First-principles data

Formula	Symmetry	Case	Functional	Remark	Result	observed
orthorhombic ordered AlP₀.₆₂₅As₀.₃₇₅	Amm2	-	PET-OMat-S (machine-learned potential)	-	shear modulus (Hill average) 43.61 GPa; Young's modulus (Hill average) 109.9 GPa; Poisson's ratio (Hill average) 0.260; Vickers hardness (empirical estimate) 6.585 GPa; longitudinal speed of sound in a polycrystal 6.887 km/s; transverse speed of sound in a polycrystal 3.925 km/s	-
trigonal MgSnCl₆	P312	-	MACE-MPA-0 (machine-learned potential)	-	shear modulus (Hill average) 15.81 GPa; Young's modulus (Hill average) 40.01 GPa; elastic constant C11 48.69 GPa; elastic constant C12 18.97 GPa; elastic constant C13 16.12 GPa; elastic constant C33 56.11 GPa	-
tetragonal InAlPSb	P4̄m2	lattice parameters set to GaAlPSb values	PET-OMAD-S (machine-learned potential)	-	shear modulus (Hill average) 21.14 GPa; Young's modulus (Hill average) 58.93 GPa; elastic constant C11 133.8 GPa; elastic constant C12 62.27 GPa; elastic constant C13 81.72 GPa; elastic constant C33 110.8 GPa	-
rhombohedral NaLaZr₂O₆	R3	-	PBEsol	-	shear modulus (Hill average) 67.73 GPa; Young's modulus (Hill average) 174.6 GPa; elastic constant C11 260.2 GPa; elastic constant C12 116.3 GPa; elastic constant C13 85.20 GPa	-
PbMg2Se2Te	P3m1	-	PBEsol	-	shear modulus (Hill average) 30.08 GPa; Young's modulus (Hill average) 76.47 GPa; elastic constant C11 89.44 GPa; elastic constant C12 35.45 GPa; elastic constant C13 39.26 GPa	-
hexagonal SrAl₂P₂	P6₃/mmc	-	MACE-MPA-0 (machine-learned potential)	-	shear modulus (Hill average) 43.08 GPa; Young's modulus (Hill average) 107.0 GPa; elastic constant C11 127.2 GPa; elastic constant C12 44.83 GPa; elastic constant C13 39.51 GPa; elastic constant C33 121.7 GPa	-
cubic Kr (krypton)	Fm3̄m	-	LDA	-	shear modulus (Hill average) 3.27 GPa; Young's modulus (Hill average) 8.47 GPa; elastic constant C11 9.57 GPa; elastic constant C12 5.67 GPa; elastic constant C44 4.62 GPa	-
rhombohedral GeSn₈C	R3m	-	PET-OMAD-S (machine-learned potential)	-	shear modulus (Hill average) 16.78 GPa; Young's modulus (Hill average) 44.97 GPa; elastic constant C11 66.61 GPa; elastic constant C12 33.94 GPa; elastic constant C13 32.85 GPa; elastic constant C33 94.11 GPa	-
Ti2TaIr	P42/mmc	-	PET-MAD-S 1.6 (machine-learned potential)	-	shear modulus (Hill average) 64.23 GPa; Young's modulus (Hill average) 171.1 GPa; energy relative to the Ama2 structure 7.63 meV/atom; Poisson's ratio (Hill average) 0.332; longitudinal speed of sound in a polycrystal 4.605 km/s; transverse speed of sound in a polycrystal 2.309 km/s	-
tetragonal FeCo₂Si	P4/mmm	-	SevenNet-0 (machine-learned potential)	doubtful: it relaxed to a cell whose proportions differ from the given one's by over 8%	shear modulus (Hill average) 77.15 GPa; Young's modulus (Hill average) 205.0 GPa; elastic constant C11 256.8 GPa; elastic constant C12 158.9 GPa; elastic constant C13 178.9 GPa; elastic constant C33 247.1 GPa	-
orthorhombic SrGaF₅	Immm	-	PET-MAD-S 1.6 (machine-learned potential)	-	shear modulus (Hill average) 19.65 GPa; Young's modulus (Hill average) 54.26 GPa; Poisson's ratio (Hill average) 0.381; longitudinal speed of sound in a polycrystal 5.194 km/s; transverse speed of sound in a polycrystal 2.278 km/s; elastic Debye temperature 305.1 K	-
orthorhombic NbAs (niobium arsenide)	Cmcm	-	SevenNet-0 (machine-learned potential)	-	shear modulus (Hill average) 48.85 GPa; Young's modulus (Hill average) 132.8 GPa; Poisson's ratio (Hill average) 0.359; longitudinal speed of sound in a polycrystal 5.300 km/s; transverse speed of sound in a polycrystal 2.487 km/s; elastic Debye temperature 320.1 K	NbAs (Weyl semimetal phase, I41md): Debye temperature = 450 K (single crystal, calorimetric, thermal relaxation calorimetry)
trigonal Cr₄VSe₈	P3̄m1	-	SevenNet-l3i5 (machine-learned potential)	-	shear modulus (Hill average) 26.58 GPa; Young's modulus (Hill average) 66.67 GPa; elastic constant C11 87.56 GPa; elastic constant C12 32.09 GPa; elastic constant C13 29.18 GPa; elastic constant C33 59.08 GPa	-
fluorite titanium dioxide	-	-	vdW-DF2	-	shear modulus (Hill average) 76.47 GPa; Young's modulus (Hill average) 206.3 GPa; elastic constant C11 550.8 GPa; elastic constant C12 65.15 GPa; elastic constant C44 25.89 GPa	TiO2 (phase not stated): Young's modulus = 287 GPa (single crystal); TiO2 (rutile, P42/mnm): shear modulus = 113.1 GPa
tetragonal CaNi₂AlSi	I4̄m2	-	MACE-MPA-0 (machine-learned potential)	-	shear modulus (Hill average) 36.27 GPa; Young's modulus (Hill average) 94.67 GPa; elastic constant C11 124.2 GPa; elastic constant C12 49.99 GPa; elastic constant C13 67.74 GPa; elastic constant C33 108.8 GPa	-
cubic MgNbFeAl	F4̄3m	lattice parameters set to MgNbRuAl values	N12	-	shear modulus (Hill average) 46.52 GPa; Young's modulus (Hill average) 121.4 GPa; elastic constant C11 156.0 GPa; elastic constant C12 77.45 GPa; elastic constant C44 52.08 GPa	-
tetragonal Mn₃Fe₇Ni₂Pd₂	P4mm	-	SevenNet-l3i5 (machine-learned potential)	-	shear modulus (Hill average) 64.18 GPa; Young's modulus (Hill average) 172.1 GPa; elastic constant C11 262.4 GPa; elastic constant C12 81.23 GPa; elastic constant C13 188.4 GPa; elastic constant C33 287.3 GPa	-
orthorhombic ordered YP₀.₂As₀.₈	Immm	-	PET-MAD-S 1.6 (machine-learned potential)	-	shear modulus (Hill average) 54.74 GPa; Young's modulus (Hill average) 133.2 GPa; Poisson's ratio (Hill average) 0.216; longitudinal speed of sound in a polycrystal 5.343 km/s; transverse speed of sound in a polycrystal 3.215 km/s; elastic Debye temperature 365.4 K	-
monoclinic ordered HfSe₀.₇₅S₀.₂₅	C2	-	r2SCAN	-	shear modulus (Hill average) 86.95 GPa; Young's modulus (Hill average) 216.8 GPa; Poisson's ratio (Hill average) 0.246; longitudinal speed of sound in a polycrystal 4.880 km/s; transverse speed of sound in a polycrystal 2.830 km/s; elastic Debye temperature 351.7 K	-
tetragonal Al₅Pt₄Mn	P4/mmm	-	MACE-MPA-0 (machine-learned potential)	-	shear modulus (Hill average) 60.48 GPa; Young's modulus (Hill average) 162.8 GPa; elastic constant C11 267.4 GPa; elastic constant C12 127.6 GPa; elastic constant C13 150.2 GPa; elastic constant C33 200.0 GPa	-
NbRu4Ge3	I4/mmm	-	PET-OMat-S (machine-learned potential)	-	shear modulus (Hill average) 56.04 GPa; Young's modulus (Hill average) 154.3 GPa; elastic constant C11 276.3 GPa; elastic constant C12 163.3 GPa; elastic constant C13 177.6 GPa; elastic constant C33 291.0 GPa	-
BaSiBr6	Fm-3m	-	PBEsol	-	shear modulus (Hill average) 5.34 GPa; Young's modulus (Hill average) 14.69 GPa; elastic constant C11 49.84 GPa; elastic constant C12 4.39 GPa; elastic constant C44 0.72 GPa	-
triclinic KSeO₄	P1̄	-	r2SCAN	-	shear modulus (Hill average) 10.02 GPa; Young's modulus (Hill average) 25.49 GPa; Poisson's ratio (Hill average) 0.272; longitudinal speed of sound in a polycrystal 3.289 km/s; transverse speed of sound in a polycrystal 1.840 km/s	-
monoclinic C₈H₆S₂	P2₁/c	-	rVV10	-	shear modulus (Hill average) 3.10 GPa; Young's modulus (Hill average) 8.61 GPa; Poisson's ratio (Hill average) 0.387	-